At the HSE06+D3(BJ) level, GeSeTe (#71) (at a pressure of 1.5 GPa) shows a theoretical band gap of 0.0 eV. At the r2SCAN+rVV10 level, Al8Fe4La (#139) (remark: doubtful) shows a volume of 15 Å^3/atom. At the HSE06 level, Al3Au4La (#123) shows a volume of 20 Å^3/atom. According to PET-OMat-S (machine-learned potential), Sn2SSe3 (#25) (remark: doubtful: it includes the strain energy of another functional's geometry) has a heat of formation of -0.2 eV/atom. At the GLLB-SC level, Ga2CdZn3N2O4 (#1) shows a theoretical band gap of 2.1 eV. According to PBEsol, La6As3PSe2 (#12) has a lowest zone-center optical phonon frequency (negative if imaginary) of 61.67 cm-1. At the PBEsol level, Cs2SeO3 (#150) shows a volume of 25 Å^3/atom. At the PBEsol level, InScS3 (#10) shows a heat of formation of -0.9 eV/atom. At the HSE06 level, Sc2AlGaN4 (Pm) shows a theoretical band gap of 3.8 eV. At the OFR2 level, InAg2SbSe4 (#67) (remark: doubtful: it includes the strain energy of another functional's geometry) shows a heat of formation of -0.3 eV/atom. At the PBEsol level, Al3AgBa (#107) shows a C33 of 88.48 GPa, a C44 of 45.28 GPa, a Voigt-Reuss-Hill Poisson ratio ν_VRH of 0.258, a polycrystalline longitudinal sound velocity of 4.721 km s⁻¹, a polycrystalline shear wave velocity of 2.698 km s⁻¹ and a Debye temperature derived from elastic moduli of 314.9 K. According to MGGAC, UO3 (Pm-3m) has a theoretical min. direct gap of 1.841 eV. Experimentally, UO3 (P21) has a band gap of 2.17 eV (experimental value quoted from Idriss).